Hg5Se3Te2 (R3m) by Hartree-Fock+SOC => cell volume per atom 34 Å³ per atom
CGe₄Si₃ (Pm) by PET-OMat-S (machine-learned potential) => cell volume per atom 19 Å³ per atom
delafossite AlCuO₂ (R-3m), -0.8% [11-20] uniaxial strain by PET-OMat-S (machine-learned potential) => cell volume per atom 10 Å³ per atom; vs measured: unstrained AlCuO2 (R-3m): volume 10.04 Å³/atom (diffraction)
Au₂HgPbTe₄ (I-42m) by PBEsol => cell volume per atom 33 Å³ per atom
InPt₅ (P-62m), (0001)-plane biaxial strain: -0.8% by HSE06 => cell volume per atom 16 Å³ per atom
chalcopyrite P₂SiZn (I-42d), -1% [110] uniaxial strain by PET-OMat-S (machine-learned potential) => cell volume per atom 19 Å³ per atom
MoSi2-type FeAl2 (I4/mmm) by PBEsol (remark: doubtful: it relaxed to a cell whose proportions differ from the given one's by over 8%) => cell volume per atom 12 Å³ per atom
In4AlAs2Sb3 (Cm) by r²SCAN+rVV10 => cell volume per atom 31 Å³ per atom